First-principles data

Si5C3 (P-43m, No. 215), ε_biax = +3% in the (001) plane, all other strains zero; PBE (remark: without LO-TO splitting); top zone-centre optical mode 627 1/cm
VMoN2 (P-3m1, No. 164); PBEsol; electronic density of states near the Fermi level (within about 0.4 eV) 0.451 states/eV per atom
Ga2AlAs3 (Imm2, No. 44), uniaxial strain ε = +2% along [010]; PBEsol; longest As–neighbour distance in the first coordination sphere 2.482 Å; average transverse strain -0.496 %
Tl2PbSnICl5 (Pmmm); HSE06; calculated energy band gap 1.75 eV
Hg5S4Te (I-4m2); LDA (remark: doubtful); elastic tensor component C44 12.57 GPa; ν_VRH 0.410; isotropic aggregate V_P 3.100 km/s; polycrystalline transverse sound velocity 1.212 km/s; Debye temperature (elastic) 137.2 K
calcite lutetium borate (R-3c, No. 167); PBE; mass density 6.669 g cm⁻³; average nearest-neighbor distance 1.563 Å; a 4.962 Å; unit-cell parameter c 16.38 Å; average of the 6 shortest interatomic distances from the Lu site 2.260 Å [measured: a = 4.914, c = 16.21 Å (powder diffraction); LuBO3 (phase not stated): density 6.9 g/cm³]
MoNbS2Se2 (P-6m2, No. 187); PBE+D3(BJ); mass density 5.958 g cm⁻³; average nearest-neighbor distance 2.498 Å; a 3.275 Å; unit-cell parameter c 12.33 Å; average of the 6 shortest interatomic distances from the Nb site 2.566 Å
Ti3WSi8 (Amm2, No. 38); r2SCAN; formation energy per atom -0.24 eV atom⁻¹
HfZrAlN3 (P3m1); RPBE; calculated energy band gap 0.00 eV
beta-AlNi; EAM (force field) (remark: without LO-TO splitting); top zone-centre optical mode 323 1/cm
Mn2CuAl (Pmmm, No. 47); PBE+rVV10L; magnetic moment 1.35 μB/atom
ZnGeNAs (P3m1, No. 156), at 5 gigapascals; PBE; ΔV/V_0 -5.548 %